Computed values

KTlO (#12), uniaxial strain ε = -1.2% along [010]
functional: WC
hole mass (harmonic mean over directions): 1.497 m_e
energy relative to the unstrained cell: 0.522 meV/atom
uniaxial stress, positive in tension: -0.616 GPa

Sc3Rh2Ag3 (#189), lattice parameters set to Sc3Co2Ag3 values
functional: r²SCAN
density of states within about 0.2 eV of the Fermi level: 0.519 states/eV per atom

VSn2Pt2Te10 (#164)
functional: SevenNet-0 (machine-learned potential)
remark: doubtful: it includes the strain energy of another functional's geometry
formation energy: -0.3 eV per atom

Pb2Cd6Se7S (#8), lattice parameters set to Pb2Sn6Se7S values
functional: PBEsol
remark: doubtful
hole mass (harmonic mean over directions): 0.353 m_e

Ga3Al2N4As (#8)
functional: SevenNet-0 (machine-learned potential)
elastic Debye temperature: 453.9 K

CoPt7 (Fm-3m), +2% biaxial strain in the (001) plane
functional: LDA
volume: 15 Å³ per atom

Mn3N (#187)
functional: RPA@PBEsol
remark: doubtful: it includes the strain energy of another functional's geometry
formation energy: -0.2 eV per atom
expt.: Mn3N (phase not stated): formation enthalpy -31.2 kcal/mol (298 K)

Rh2Al3In3 (Pmc21), at 2 GPa
functional: r²SCAN
density of states within about 0.4 eV of the Fermi level: 0.333 states/eV per atom

BaWO4 (#141)
functional: LAK
formation energy: -2.9 eV per atom
expt.: BaWO4 (I41/a): formation enthalpy -402 kcal/mol (298 K)

Te2SeSO8 (#8), -2.4% [100] uniaxial strain, lateral dimensions fixed
functional: PBEsol
energy relative to the unstrained cell: 2.693 meV/atom
uniaxial stress, positive in tension: -2.071 GPa

SrGaSiH (P3m1), -2.4% biaxial strain in the (10-10) plane
functional: HSE06
electron effective mass: 0.28 electron masses

B2 PtTi (#221), at 16 GPa
functional: r²SCAN
volume: 15 Å³ per atom
expt.: PtTi (Pm-3m) at ambient pressure: volume 16.26 Å³/atom (diffraction)